According to r2SCAN, rhombohedral Sc4ZnAl3 (space group R-3m, rhombohedral) has a net magnetic moment μ of 0.00 μB per atom.

According to r2SCAN, the (105) surface of Hf2ZrGeO8 (space group I-42m) has a surface formation energy of 1.62 J m⁻².

According to r2SCAN, a (211)-oriented surface of cubic Nb6InSb (space group Pm-3, cubic) has a work function Φ of 3.94 eV.

According to r2SCAN, tetragonal Fe4Co5 (space group I4/mmm, tetragonal) has a heat of formation of -0.15 eV atom⁻¹.

At the r2SCAN level, cubic MoRe3 (space group Fm-3m, cubic) shows a heat of formation of 0.16 eV atom⁻¹.

At the strained cells' levels (r2SCAN, without spin-orbit coupling) level, orthorhombic RbMoSbO6 (space group Ima2, orthorhombic) shows a conduction-band deformation potential of 2.0 eV.

According to HSE06 with spin-orbit coupling, tetragonal Ca2AgGaTe4 (space group I-42m, tetragonal) has a calculated energy band gap of 1.93 eV.

According to r2SCAN, LaRhSn (space group P-62m) has an electrical resistivity of a square nanowire 8 nm wide at 300 K (r2SCAN) of 112.9 μΩ-cm.

At the r2SCAN+U level, Li4Ni3Ti5O16 (space group P2/m) shows a ρ_calc of 4.04 g/cm3 and a signed distance to the hull of all other phases (positive above) of 19 meV/atom.

According to r2SCAN+U, monoclinic CaV5O7 (space group P2_1, monoclinic) has a net magnetic moment μ of 0.00 μB per atom.

According to r2SCAN+rVV10, tetragonal NaCa2PrF8 (space group I4/mmm, tetragonal) has a heat of formation of -4.13 eV atom⁻¹.

According to r2SCAN, cubic CoGeSi (space group F-43m, cubic) has a ρ_calc of 6.56 g/cm3, a signed distance to the hull of all other phases (positive above) of 163 meV/atom, an E_coh of 4.58 eV atom⁻¹ and a DOS at E_F of 0.37 per eV per atom.

At the r2SCAN+U level, monoclinic Mn3Sn(PO4)4 (space group Pm, monoclinic) shows a bulk modulus B of 45 GPa.

At the HSE06 level, tetragonal ordered CaHg0.5Cd0.5S2 (space group I-42m, tetragonal) shows a calculated direct gap E_g^dir of 2.70 eV and a calculated SOC-corrected band gap of 2.56 eV.

At the G0W0 from r2SCAN level, tetragonal WGe2 (space group I4/mmm, tetragonal) shows a hot-electron lifetime at 2 eV (G0W0) of 16.2 fs, a λ_IMFP of electrons at an energy of 2 eV (G0W0) of 10.0 nm, a λ_IMFP of electrons at an energy of 5 eV (G0W0) of 2.6 nm, an inelastic lifetime τ of 2 eV holes in the G0W0 approximation of 15.9 fs and an inelastic scattering length of holes at 2 eV in the G0W0 approximation of 6.7 nm.

At the r2SCAN level, tetragonal Sc4Ir2Pd (space group I4/mmm, tetragonal) shows a bulk modulus B of 107 GPa.

At the G0W0 from r2SCAN level, monoclinic Ni4AlGe3 (space group Cm, monoclinic) shows a hot-electron lifetime at 2 eV (G0W0) of 9.1 fs, a λ_IMFP of electrons at an energy of 2 eV (G0W0) of 5.8 nm, a λ_IMFP of electrons at an energy of 5 eV (G0W0) of 1.8 nm, an inelastic lifetime τ of 2 eV holes in the G0W0 approximation of 4.5 fs and an inelastic scattering length of holes at 2 eV in the G0W0 approximation of 0.5 nm.

At the r2SCAN level, tetragonal NaCuGe (space group I4/mmm, tetragonal) shows an electrical resistivity of a square nanowire 8 nm wide at 300 K (r2SCAN, with any SOC correction) of 14.1 μΩ-cm, a τ_Drude(300 K) of 17.3 fs, a phonon contribution to the resistivity at 77 K from Ziman's formula with the r2SCAN functional and any spin-orbit coupling (SOC) correction of 2.62 μΩ-cm, a ħω_p (r²SCAN) of 4.63 eV, a d ln ρ_e-ph/dT at T = 300 K (r2SCAN, SOC-corrected where applicable) of 0.348 % per K and a ρ_max/ρ_min over directions (r2SCAN, SOC-corrected where applicable) of 31.21.

According to r2SCAN+rVV10, rhombohedral LiPF6 (space group R-3, rhombohedral) has a volume per atom of 10.2 Å3/atom.

At the HSE06 level, rhombohedral Ba3(BO3)2 (space group R-3c, rhombohedral) shows a calculated direct gap E_g^dir of 6.07 eV.

At the Boltzmann equation in PBEsol level, cubic Mg3NiO4 (space group Pm-3m, cubic) (temperature: 300, grain: 20) (remark: without scattering by spins) shows an average phonon thermal conductivity at 300 K from Boltzmann transport with the PBEsol functional of 33.92 W/(m·K), a lowest directional κ_L at 300 K from the PBEsol phonon Boltzmann transport equation of 33.92 W/(m·K), a lattice thermal conductivity anisotropy κ_max/κ_min at 300 K (PBEsol, BTE) of 1.00 and a PBEsol mean LTC in 20 nm grains at 300 K from Boltzmann transport theory of 10.03 W/(m·K).

At the r2SCAN level, monoclinic Ba2ThZrO6 (space group C2/m, monoclinic) shows a bulk modulus B of 134 GPa.

According to r2SCAN, monoclinic FeNiAs4 (space group P2/m, monoclinic) has a largest atom-resolved magnetic moment of 0.98 Bohr magnetons, a μ_0M of 0.00 T, an abs(P(E_F)) of 0.00 % and an energy advantage of parallel spin alignment over the best alternative arrangement of -6 meV per magnetic atom.

At the HSE06 level, rhombohedral BiSbTeSe2 (space group R3m, rhombohedral) shows a calculated direct gap E_g^dir of 0.90 eV. In experiments on BiSbTeSe2 (tetradymite solid solution, R-3m), the band gap is 0.3 eV (77 K, scanning tunneling spectroscopy).